PBEsol+SOC gives TeSe in P4/mmm (-1.5% uniaxial strain along [110]) a volume of 26.3 Å³ per atom. DFT-LDA gives HfN6Zr5 in C2/m a volume of 11.6 Å³ per atom. PET-OMat-S+D3(BJ) (machine-learned potential) predicts that HfO6Sr2Ti in Amm2 (under biaxial strain of +3% in the (001) plane) has an energy relative to the unstrained cell of 21.78 meV/atom and a mean in-plane stress, positive in tension of 8.459 GPa. rVV10 predicts that Ba2BiNbO6 in Pmm2 has a density of 6.206 g/cm³, a mean distance to the nearest neighbour of 2.149 Å, a lattice constant a of 4.130 Å, a lattice constant b of 8.047 Å, a lattice constant c of 5.416 Å and a mean distance from the Ba site to its 6 nearest neighbours of 2.831 Å. GGA-PBEsol gives Se5Sn4Zn in I4/mmm (at 6 gigapascals) a lattice constant a of 4.034 Å, a lattice constant c of 28.09 Å, a density of 6.796 g/cm³, a mean distance to the nearest neighbour of 2.719 Å, a shortest distance from Se to its first shell of neighbours of 2.546 Å and a longest distance from Se to its first shell of neighbours of 2.909 Å. Measurements on WMoS4 (alloy, P63/mmc) at ambient pressure find a smallest direct gap of 1.92 eV (80 K, reflectance). HSE06@PBE gives WMoS4 in P-6m2 (at 0.5 GPa) a calculated smallest direct gap of 2.175 eV. DFT-LDA predicts that AgCuI2 in P3m1 (remark: without LO-TO splitting) has a top optical phonon of 162 cm⁻¹. rev-vdW-DF2 predicts that Te4TiW in P-6m2 has a volume of 26.2 Å³ per atom. r2SCAN meta-GGA gives β-LiAl in Fd-3m a lowest optical phonon at the zone centre (negative if imaginary) of 274.1 cm⁻¹. GGA-PBE predicts that Al4As7In4Sb in Pm (under biaxial strain of -0.5% in the (001) plane) has a longest distance from In to its first shell of neighbours of 2.809 Å and a strain normal to the (001) plane of 0.489 %. GGA-PBE predicts that a sheet of PtS2 has an ionization potential of 6.34 eV. GGA-PBE predicts that NiSi in Pmmn (under biaxial strain of +3.6% in the (001) plane) has a density of states within about 0.2 eV of the Fermi level of 0.306 states/eV per atom, a mean Fermi velocity of 5.511 10⁵ m/s, an energy relative to the unstrained cell of 26.96 meV/atom and a mean in-plane stress, positive in tension of 9.727 GPa. rev-vdW-DF2 gives SSe2TeW2 in P3m1 (P3m1 ordered phase, 10% dissimilar pairs) an energy of formation of -0.48 eV per atom. PET-OMat-S (machine-learned potential) predicts that wurtzite SiGe in P63mc has a transverse speed of sound in a polycrystal of 3.692 km/s and an elastic Debye temperature of 433.8 K. DFT-LDA predicts that BiTe4V in P2/m has a density of states within about 0.2 eV of the Fermi level of 0.623 states/eV per atom, a spin polarisation near the Fermi level of 34.91 % and a largest spin moment on one atom of 0.824 μB. GGA-PBE predicts that CoRu3Si8 in Pm-3m has an energy of formation of -0.27 eV per atom.